First-principles data

[LAK] Ti3Zr2N5 in C2/m (remark: doubtful: it includes the strain energy of another functional's geometry): energy of formation = -1.7 eV per atom
[rVV10] epsilon-dititanium nitride in P42/mnm, No. 136: energy of formation = -1.3 eV per atom [experimental value: formation enthalpy -397.4 kJ/mol (handbook value quoted as experimental)]
[LDA] orthorhombic PtSi in Pnma (remark: doubtful: it includes the strain energy of another functional's geometry): energy of formation = -0.7 eV per atom [experimental value: formation enthalpy -120 kJ/mol, or -0.62 eV/atom (298.15 K)]
[PBEsol] Li4Ta3NbO12 in R3, No. 146: energy of formation = -2.7 eV per atom
[PBEsol] AgBa3N in P63/mmc, No. 194: energy of formation = -0.4 eV per atom
[PET-OMat-S (machine-learned potential)] In2GaN3 in P3m1: energy of formation = -0.1 eV per atom
[PBE] K2NiAs2 in Cmcm, No. 63 (remark: doubtful: it includes the strain energy of another functional's geometry): energy of formation = -0.4 eV per atom
[WC] Ru2Co3AgAl6 in P-3m1, No. 164 (remark: doubtful: it includes the strain energy of another functional's geometry): energy of formation = -0.5 eV per atom
[r2SCAN] Pb2TeS in R-3m, No. 166 (remark: doubtful: it includes the strain energy of another functional's geometry): energy of formation = -0.6 eV per atom
[PBEsol] Co2Al3 in C2/m, No. 12: energy of formation = -0.4 eV per atom
[MACE-MPA-0+D3(BJ) (machine-learned potential)] Ga5AlSbAs5 in P2, No. 3: energy of formation = -0.3 eV per atom
[PBE+D3(BJ)] In2SeS in P-3m1, No. 164, 2D sheet, 1 layer: energy of formation = -0.5 eV per atom
[PET-OMAD-S+D3(BJ) (machine-learned potential)] SnGe5C6 in P31m, No. 157: energy of formation = 0.4 eV per atom
[LDA] γ-GaSe in R3m (remark: doubtful: it includes the strain energy of another functional's geometry): energy of formation = -0.5 eV per atom [experimental value: GaSe (phase not stated): formation enthalpy -38.5 kcal/mol, or -0.835 eV/atom (298 K)]
[PBEsol] In4AlGaPAs5 in Cm, No. 8: energy of formation = -0.2 eV per atom
[r²SCAN+D4] BiSb3Se2Te4 in Cm, No. 8 (remark: doubtful: it includes the strain energy of another functional's geometry): energy of formation = -0.2 eV per atom